Simulation summary

TlI-type tin monosulfide, -0.8% [010] uniaxial strain by rev-vdW-DF2 → volume 24.0 Å³ per atom; vs measured: unstrained SnS (Pnma): volume = 24.31 Å³/atom (diffraction)
tetragonal ScCd₂CuTe₄ (I4̄2m, No. 121), keeping the CuCd₂GaTe₄ lattice by r2SCAN → shear modulus (Hill average) 10.55 GPa, Young's modulus (Hill average) 29.78 GPa, elastic constant C11 64.87 GPa, elastic constant C12 52.17 GPa, elastic constant C13 51.25 GPa
triclinic Ni₁₂PtFeCo₄ (P1̄, No. 2), -2% [100] uniaxial strain by r2SCAN → density of states within about 0.4 eV of the Fermi level 0.932 states/eV per atom, spin polarisation near the Fermi level -70.34 %, largest spin moment on one atom 3.087 μB, energy relative to the unstrained cell 3.918 meV/atom, uniaxial stress, positive in tension -5.859 GPa
monoclinic ordered In₀.₅Al₀.₅Cl₃ (C2, No. 5) by LDA → theoretical band gap 3.57 eV
cubic HgAgLa₂ (Fm3̄m, No. 225) by r2SCAN → volume 28.8 Å³ per atom
monoclinic Mg₆SSe₂Te₃ (Pm, No. 6) by PBEsol → density 3.455 g/cm³, mean distance to the nearest neighbour 2.586 Å, lattice constant a 7.503 Å, lattice constant b 4.345 Å, lattice constant c 10.60 Å, β of the conventional cell 90.61 °
trigonal Hf₄Si₂CN (P3̄m1, No. 164) by SevenNet-0 (machine-learned potential) → elastic constant C44 91.46 GPa, Poisson's ratio (Hill average) 0.320, longitudinal speed of sound in a polycrystal 4.879 km/s, transverse speed of sound in a polycrystal 2.512 km/s, elastic Debye temperature 336.6 K
trigonal Sn₂PbSe₂Te (P3m1, No. 156) by PBEsol → formation energy -0.42 eV per atom
monoclinic ordered Ag₂GeS₂Te₀.₅Se₀.₅ (Cm, No. 8), (001) in-plane biaxial strain of -2% by PET-MAD-S 1.6 (machine-learned potential) → volume 24.0 Å³ per atom
monoclinic Hf₃Mn₂Si₄ (C2/m, No. 12) by PET-OMat-S (machine-learned potential) (remark: without LO-TO splitting) → highest zone-center phonon 464 cm⁻¹
monoclinic Cr₂TiS₆ (C2/m, No. 12), -1.5% [010] uniaxial strain by TASK → density of states within about 0.2 eV of the Fermi level 0.369 states/eV per atom, spin polarisation near the Fermi level 55.68 %, largest spin moment on one atom 3.000 μB
rhombohedral MnLa₂CdO₆ (R3̄, No. 148) by PBEsol → bulk modulus 145 GPa
rhombohedral Nb₅C₄N (R3̄m, No. 166), at a pressure of 5 GPa by PBEsol → volume 10.8 Å³ per atom
monoclinic ordered Mg₀.₅Zn₀.₅ZrP₂O₈ (C2/m, No. 12) by mBEEF (remark: doubtful: it includes the strain energy of another functional's geometry) → formation energy -2.87 eV per atom
orthorhombic AlZn₂NaSe₄ (Aem2, No. 39) by r2SCAN (remark: doubtful: it includes the strain energy of another functional's geometry) → formation energy -0.97 eV per atom
orthorhombic Al₆Au₅Ag₃ (Amm2, No. 38), at a pressure of 2.5 GPa by MVS → theoretical band gap 0.00 eV
orthorhombic NiTaB (Cmcm, No. 63) by optB88-vdW → density of states within about 0.2 eV of the Fermi level 0.344 states/eV per atom
Ge4SSe2Te (I-42m) by PBEsol (remark: without LO-TO splitting) → highest zone-center phonon 212 cm⁻¹
VMnIrNi (Pmmm) by PBEsol (remark: doubtful) → formation energy -0.33 eV per atom
tetragonal ordered Zr₀.₅Ti₀.₅O₂ (I4₁md, No. 109), at a pressure of 3 GPa by PBEsol → static dielectric constant 124.1; vs measured: Zr0.5Ti0.5O2 (Pbcn) at ambient pressure: static permittivity = 42 (microwave range)
monoclinic ordered NbReS₃.₅Te₀.₅ (Pm, No. 6) by r2SCAN+D3(BJ) → hole mass (harmonic mean over directions) 1.024 m_e
PtSi2 (Pnnm), on the lattice of PtGe2 by LDA+SOC → density of states within about 0.2 eV of the Fermi level 0.395 states/eV per atom
tetragonal C₆H₈FNO₂ (P4₁, No. 76) by rVV10 → formation energy -0.34 eV per atom
trigonal NiRbO₆I (P312, No. 149) by LC-ωPBE → theoretical smallest direct gap 8.539 eV